DFT results

CuNiPd2Ti2Zn2 (P-4m2) by DFT (PBEsol) => average DOS within approximately ±0.2 eV of the Fermi level 0.771 states/eV per atom, shear modulus (VRH average) 39.41 GPa, Young's modulus (Voigt–Reuss–Hill average) 109.6 GPa, elastic tensor component C11 251.8 GPa, elastic tensor component C12 90.24 GPa, elastic tensor component C13 158.8 GPa
AgSn3 (R-3m) by DFT (PBEsol) => E_form 0.06 eV/atom
AsCd4Cl2Sb (I-4) by v2-sregTM => computed bandgap 0.66 eV
AuCu3O2 (P2) by LDA+U => average electron effective mass 0.74 m_e
beta-AuSe (C2/m), uniaxially strained by +1.5% along [001] by HSE06+D3(BJ) => average volume per atom 22.3 Å³ per atom [measured: unstrained AuSe (C2/m): volume 23.02 Å³/atom (diffraction)]
SiZr2 (P63/mmc) by r2SCAN meta-GGA => average DOS within approximately ±0.2 eV of the Fermi level 0.316 states/eV per atom, orientationally averaged unscreened plasma frequency 2.125 eV, Drude ħω_p (c-axis component) 2.879 eV, (ρλ)_avg over directions 43.84 10⁻¹⁶ Ω m²
H5K2Sc (P4/mmm) by LDA (VWN) (remark: doubtful) => average electron effective mass 1.03 m_e
SrYAgS2Se (Cmcm) by HSE06 hybrid DFT => average volume per atom 24.4 Å³ per atom
C2NbW (Amm2), at the lattice parameters of WMoC2 by r2SCAN meta-GGA => average DOS within approximately ±0.2 eV of the Fermi level 0.554 states/eV per atom
Ag4InLa2Zn3 (Amm2) by r2SCAN meta-GGA => isotropic aggregate VS 1.121 km s⁻¹, Debye temperature from elastic constants 135.8 K
BrILu2S2 (Pmm2) by MVS => hole effective mass (harmonic mean over directions) 0.570 m_e
K2LiNaSSe (Pmm2), biaxially strained by +0.5% in the (100) plane by PET-MAD-S 1.6+D3(BJ) (machine-learned potential) => E_strain 0.217 meV/atom, half-trace of the in-plane stress tensor (compression negative) 0.280 GPa
A15 AuTa3 by r2SCAN+rVV10 => average volume per atom 17.5 Å³ per atom [measured: volume 17.78 Å³/atom (diffraction)]
Cd2HgS6Zn3 (P3m1) by r2SCAN+SOC => average volume per atom 22.4 Å³ per atom
AgAlCu (Ama2) by HSE06 hybrid DFT => average volume per atom 14.7 Å³ per atom
L21 Cu2InZr, at 2 GPa by PET-OMAD-S (machine-learned potential) => bulk modulus K 129 GPa
AgMn4Nb6Pd (I4/mmm) by r2SCAN meta-GGA => average DOS within approximately ±0.4 eV of the Fermi level 0.636 states/eV per atom, maximum zone-centre vibrational frequency of the computational cell 301.9 1/cm, mixing energy relative to Nb3Mn2Pd and Nb3Mn2Ag in the P4/mmm structure 3.634 meV/atom
KRhTe2 (P-3m1) by PET-MAD-S 1.6 (machine-learned potential) => E_form -0.76 eV/atom
AgGeSn (F-43m) by r2SCAN+rVV10 => average volume per atom 22.5 Å³ per atom
AsGa5NP3 (R3m) by MS0 (remark: doubtful: it includes the strain energy of another functional's geometry) => E_form -0.26 eV/atom
Ruddlesden-Popper Ba2O4Sn by HSE06 hybrid DFT => computed minimum direct energy gap 4.724 eV
CaGa2O4 (Fd-3m) by DFT (PBEsol) => bulk modulus K 157 GPa
AgGaSc2 (P4/mmm) by SG4 => elastic tensor component C33 116.6 GPa, elastic tensor component C44 63.37 GPa, Poisson's ratio (Hill) 0.307, aggregate compressional wave velocity VP 4.933 km s⁻¹, isotropic aggregate VS 2.604 km s⁻¹, Debye temperature from elastic constants 324.8 K
Cd3Mg3S4Te2 (P3m1) by HSE06 hybrid DFT => average volume per atom 27.3 Å³ per atom